PBE+D3 run on tetragonal silicon(IV) sulfide (space group I4̄2d, tetragonal) (remark: doubtful: it includes the strain energy of another functional's geometry) finished: formation energy from the elements = -0.74 eV per atom [experiment: SiS2 (Ibam): formation enthalpy = -250 kJ/mol (298 K, thermochemical tables)]
PET-MAD-S 1.6+D3(BJ) (machine-learned potential) run on GaIn₂As₃ (space group Imm2, orthorhombic) finished: formation energy from the elements = -0.38 eV per atom
DFT-PBEsol run on hexagonal Pd2Ge (space group P-62m) finished: formation energy from the elements = -0.58 eV per atom
DFT (LDA) run on Ag₃Au (space group C2/m, monoclinic) finished: formation energy from the elements = -0.03 eV per atom
SevenNet-0 (machine-learned potential) run on TiTaO₄ (space group Cmmm, orthorhombic) finished: formation energy from the elements = -2.90 eV per atom
SevenNet-0 (machine-learned potential) run on SrY2B2O7 (space group R32) finished: formation energy from the elements = -2.98 eV per atom
SCAN run on vacancy-ordered double perovskite rubidium hexachlorozirconate (remark: doubtful: it includes the strain energy of another functional's geometry) finished: formation energy from the elements = -2.28 eV per atom
DFT-PBEsol run on GeSb2Se2Te2 (space group R-3m) finished: formation energy from the elements = -0.06 eV per atom
r2SCAN+rVV10 run on ZrSeS₂ (space group Pm, monoclinic), free-standing 2D crystal, 1 monolayer (remark: doubtful: it includes the strain energy of another functional's geometry) finished: formation energy from the elements = -1.36 eV per atom
DFT-r2SCAN run on AlIn₂N₂P (space group Cm, monoclinic) finished: formation energy from the elements = -0.40 eV per atom
DFT-r2SCAN run on Ga₃P₂N (space group Cmc2₁, orthorhombic) finished: formation energy from the elements = -0.46 eV per atom
PET-MAD-S 1.6 (machine-learned potential) run on TiSnS4 (space group P2/m) (remark: doubtful: it includes the strain energy of another functional's geometry) finished: formation energy from the elements = -0.98 eV per atom
revPBE run on PdPBr (space group P2₁2₁2₁, orthorhombic) (remark: doubtful: it includes the strain energy of another functional's geometry) finished: formation energy from the elements = -0.11 eV per atom
RPBE run on HfGe₂Si₃N₈ (space group Pm, monoclinic) (remark: doubtful: it includes the strain energy of another functional's geometry) finished: formation energy from the elements = -0.54 eV per atom
rev-vdW-DF2 run on CoNi2Al3 (space group P-3m1) (remark: doubtful: it includes the strain energy of another functional's geometry) finished: formation energy from the elements = -0.63 eV per atom
DFT-PBEsol run on Pt₃PdGe₄ (space group Pm, monoclinic) finished: formation energy from the elements = -0.52 eV per atom
rSCAN run on Sn2PbGe3Se6, sheet (remark: doubtful: it includes the strain energy of another functional's geometry) finished: formation energy from the elements = -0.26 eV per atom
optB88-vdW run on Nb₂CN (space group Amm2, orthorhombic) (remark: doubtful: it includes the strain energy of another functional's geometry) finished: formation energy from the elements = -0.85 eV per atom
SCAN run on Al₃YP₃N (space group Cm, monoclinic) (remark: doubtful: it includes the strain energy of another functional's geometry) finished: formation energy from the elements = -1.04 eV per atom
DFT (LDA) run on AlIn2GaAsP3 (space group Cm) finished: formation energy from the elements = -0.34 eV per atom
DFT (LDA) run on FeCoNi (space group I4mm) (remark: doubtful: it includes the strain energy of another functional's geometry) finished: formation energy from the elements = 0.07 eV per atom
PET-MAD-S 1.6 (machine-learned potential) run on Mo₃VTe₄S₄ (space group Pm, monoclinic) (remark: doubtful: it includes the strain energy of another functional's geometry) finished: formation energy from the elements = -0.58 eV per atom
MACE-MPA-0 (machine-learned potential) run on TiZrSe₄ (space group P2/m, monoclinic) (remark: doubtful: it includes the strain energy of another functional's geometry) finished: formation energy from the elements = -1.18 eV per atom
MACE-MPA-0 (machine-learned potential) run on CuCoSbAs (space group P3m1, trigonal) finished: formation energy from the elements = -0.09 eV per atom
PBE+D3(BJ) run on Al₄GaInN₆ (space group Cm, monoclinic) (remark: doubtful: it includes the strain energy of another functional's geometry) finished: formation energy from the elements = -1.19 eV per atom
PET-OMat-S (machine-learned potential) run on AlB2-type NbB2 (space group P6/mmm) finished: formation energy from the elements = -0.69 eV per atom [experiment: formation enthalpy = -246.9 kJ/mol (hexagonal)]
DFT-PBEsol run on NiCoFe₆B₈ (space group Pm, monoclinic) finished: formation energy from the elements = -0.44 eV per atom
MACE-MPA-0+D3(BJ) (machine-learned potential) run on Mg₆SiSnGe (space group Imm2, orthorhombic) finished: formation energy from the elements = -0.19 eV per atom
PET-MAD-S 1.6 (machine-learned potential) run on AlGa₅Sb₃P₃ (space group Cm, monoclinic) finished: formation energy from the elements = -0.34 eV per atom
PET-OMAD-S (machine-learned potential) run on AlIn5P3As3 (space group Pm) finished: formation energy from the elements = -0.24 eV per atom
DFT-PBEsol run on InAgK₂Cl₆ (space group Fm3̄m, cubic) finished: formation energy from the elements = -1.36 eV per atom
DFT-PBE run on AuPd (space group R3̄m, rhombohedral) finished: formation energy from the elements = -0.06 eV per atom